Simulation summary

PBEsol gives the indium gallium aluminum nitride InGaAlN$_{3}$ (No. 156) (ε_[0001] = +2%, uniaxial) a mean atomic volume of 12.5 Å³ per atom.

r2SCAN gives the calcium aluminum telluride Ca$_{3}$Al$_{2}$Te$_{6}$ (No. 146) (biaxial ε$_{∥}$ = -1%, (0001) plane) (remark: doubtful: it relaxed to a cell whose proportions differ from the given one's by over 8%) a mean atomic volume of 40.5 Å³ per atom.

r2SCAN-L gives ordered AgSe$_{0.75}$S$_{0.25}$ (No. 6) (remark: doubtful: the cell and its end members may not have kept one structure) a mixing enthalpy with respect to C2/m AgSe and C2/m AgS of 3.628 meV atom⁻¹.

HSE06 gives CuNiAgIn$_{2}$ intermetallic (No. 8) a calculated band gap of 0.00 eV.

PET-OMat-S (machine-learned potential) gives La$_{3}$Al$_{2}$ intermetallic (No. 71) a formation enthalpy of -0.31 eV per atom.

WC predicts that Fe$_{2}$AlB$_{2}$ MAB phase has a net spin moment of 0.52 Bohr magnetons per atom. Experimentally, it has a saturation moment per atom of 0.5 μB (orthorhombic AlFe2B2 type, powder, SQUID magnetometry).

MACE-MPA-0 (machine-learned potential) predicts that the sodium tantalum oxide Na$_{7}$TaO$_{6}$ (No. 146) has a mean atomic volume of 13.6 Å³ per atom.

PBEsol gives CaCuAl6 (P4/mmm) a bulk modulus B$_{0}$ of 74 GPa.

PET-OMat-S (machine-learned potential) gives Ti$_{2}$W$_{4}$CN$_{5}$ (No. 156) a bulk modulus B$_{0}$ of 317 GPa.

PBEsol gives Zr$_{3}$Pt intermetallic (No. 223) a mean atomic volume of 19.5 Å³ per atom.

r2SCAN predicts that HgAl$_{2}$ intermetallic (No. 225) (with the lattice vectors of AuAl$_{2}$) has an electronic density of states near the Fermi level (within about 0.2 eV) of 0.203 states/eV per atom and a mean carrier speed at the Fermi energy of 9.101 10⁵ m/s.

r2SCAN predicts that the barium silver germanide BaAgGe$_{3}$ (No. 107) has an electronic density of states near the Fermi level (within about 0.2 eV) of 0.218 states/eV per atom, a free-carrier plasma energy averaged over all directions of 4.925 eV, a Drude ħω_p (ab-plane component) of 5.857 eV, a Drude plasma frequency for light polarized along c of 2.037 eV, a mean ρ$_{0}$ × λ over crystal directions of 21.27 10⁻¹⁶ Ω m² and a basal-plane ρλ of 15.36 10⁻¹⁶ Ω m².